AuCuSn2 (P-3m1), (11-20) surface, 8.5 Å film
functional: PBE
computed VBM–CBM gap: 0.0 eV

CrPtSb2, slab cut parallel to the (10-10) plane, around 7 angstroms thick, outermost antimony swapped out for arsenic
functional: LDA
electronic density of states near the Fermi level (within about 0.2 eV): 0.562 states/eV per atom
spin polarisation of the electronic states near the Fermi level: 27.46 %
maximum site-projected spin moment: 2.901 μB

M'-type TaYO4
functional: PBEsol
remark: doubtful: it includes the strain energy of another functional's geometry
ΔEf: -3.5 eV/atom
expt.: formation enthalpy = -2067 kJ/mol (M' monoclinic, powder, 298 K, oxide melt solution calorimetry with literature oxide enthalpies)

Ag2ZnSiSe4 (I-4), (100) surface, 9.0 Å film
functional: PBE
surface energy γ: 0.4 J/m^2

Fe2GeS2Se (Pc)
functional: MACE-MPA-0 (machine-learned potential)
lowest zone-center optical phonon frequency (negative if imaginary): 107.4 cm-1

Mo (Im-3m), (110) surface, 11.1 Å film
functional: PBEsol
remark: doubtful: it includes the strain energy of another functional's geometry
surface energy γ: 3.2 J/m^2
expt.: Mo (bcc, Im-3m): mean surface energy = 2.2 J/m²

MnSb, slab cut parallel to the (10-10) plane, around 10 angstroms thick, outermost antimony swapped out for bismuth
functional: WC
net magnetization: 1.6 μB/atom

ordered Al0.5Ga0.5Sb (P-4m2)
functional: LDA (VWN)
computed VBM–CBM gap: 0.2 eV

LaAsTe (Pnma)
functional: r²SCAN
lattice parameter a: 7.934 Å
unit-cell parameter b: 4.199 Å
c-axis lattice parameter: 10.40 Å
volumetric mass density: 6.546 g/cm^3
mean nearest-neighbour (NN) spacing: 3.008 Å
shortest interatomic contact: 2.640 Å
expt.: a = 7.835, b = 4.172, c = 10.299 Å (153 K, diffraction, on the paper's own axes)

ordered Ge0.5Si2.5N4 (Pm), neutral N monovacancy (site 8 of 8), simulation box of 28 atoms
functional: PBE
mean outward NN displacement Δr around the defect: -0.036 Å
maximum host-atom displacement: 0.040 Å

Cd2PCl (11-20) (P3m1), 8.6 Å thick film
functional: HSE06
valence band maximum below the vacuum level: 5.7 eV

CsCl-type CsBr
functional: SevenNet-l3i5 (machine-learned potential)
cell volume per atom: 42 Å^3/atom